{"compound": "ScSbNi2O6", "space_group": "R3, No. 146", "system": "-1.5% biaxial strain in the (11-20) plane", "method": "PBEsol", "remark": "not the ground state", "largest atomic spin magnetic moment [μB]": 1.564, "E_strain [meV/atom]": 4.377, "⟨σ∥⟩ (tension positive) [GPa]": -4.413, "experimental value": "unstrained ScSbNi2O6 (R3): ordered moment 1.72 μB (for Ni, 4 K, neutron powder diffraction)"}
{"compound": "Li3RhO4", "space_group": "Cmmm, No. 65", "method": "PBEsol+SOC", "largest atomic spin magnetic moment [μB]": 0.934, "magnitude of the largest atomic orbital magnetic moment [μB]": 0.022}
{"compound": "RbCrS2", "space_group": "R3m, No. 160", "system": "+2% biaxial strain in the (10-10) plane", "method": "MS-PBEl", "largest atomic spin magnetic moment [μB]": 3.068, "E_strain [meV/atom]": 5.971, "⟨σ∥⟩ (tension positive) [GPa]": 2.187}
{"compound": "MgVO3", "space_group": "Cmcm, No. 63", "system": "-1% uniaxial strain along [001]", "method": "rSCAN", "largest atomic spin magnetic moment [μB]": 1.015}
{"compound": "CdV2O4", "space_group": "Fd-3m", "method": "WC", "remark": "not the ground state", "largest atomic spin magnetic moment [μB]": 1.508, "experimental value": "CdV2O4 (I41/amd): ordered moment 1.19 μB (powder, for V)"}
{"compound": "AgCuF6", "space_group": "R-3, No. 148", "method": "PBEsol+U", "remark": "doubtful: a missing or small moment may come from starting with too little spin, or none", "largest atomic spin magnetic moment [μB]": 0.003}
{"compound": "PtNi3O6", "space_group": "R3, No. 146", "system": "+3% biaxial strain in the (0001) plane", "method": "MVS", "largest atomic spin magnetic moment [μB]": 1.626}
{"compound": "GdGaO3 (gadolinium orthogallate)", "space_group": "R-3c, No. 167", "method": "TASK", "largest atomic spin magnetic moment [μB]": 6.756}
{"compound": "MnSnS4", "space_group": "P2/m, No. 10", "method": "HSE06", "largest atomic spin magnetic moment [μB]": 3.526}
{"compound": "Ba2VO4", "space_group": "I4/mmm, No. 139", "system": "+1% biaxial strain in the (100) plane", "method": "r2SCAN", "largest atomic spin magnetic moment [μB]": 0.850, "E_strain [meV/atom]": 1.783, "⟨σ∥⟩ (tension positive) [GPa]": 1.871}
{"compound": "Mg3Mn2HgSe6", "space_group": "P3m1, No. 156", "system": "on the lattice of Mg3Mn2HgS6", "method": "mTASK", "largest atomic spin magnetic moment [μB]": 4.591}
{"compound": "Mg3Cu2ZnO6", "space_group": "Pm", "method": "r2SCAN+rVV10", "remark": "doubtful", "largest atomic spin magnetic moment [μB]": 0.178}
{"compound": "M'-type gadolinium tantalate", "system": "-1% biaxial strain in the (001) plane", "method": "r2SCAN", "largest atomic spin magnetic moment [μB]": 6.928, "E_strain [meV/atom]": 2.207, "⟨σ∥⟩ (tension positive) [GPa]": -2.850}
{"compound": "CuMn2As2O8", "space_group": "P-1", "system": "on the lattice of CuZn2As2O8", "method": "TPSSh", "largest atomic spin magnetic moment [μB]": 4.547}
{"compound": "Rb2LiMoF6", "space_group": "Fm-3m, No. 225", "system": "on the lattice of K2LiMoF6", "method": "HSE06", "largest atomic spin magnetic moment [μB]": 1.969}
{"compound": "MnBeZn2O4", "space_group": "I-42m, No. 121", "system": "-2.4% uniaxial strain along [110]", "method": "r2SCAN", "largest atomic spin magnetic moment [μB]": 4.160, "E_strain [meV/atom]": 2.784, "σ (uniaxial, tension positive) [GPa]": -3.478}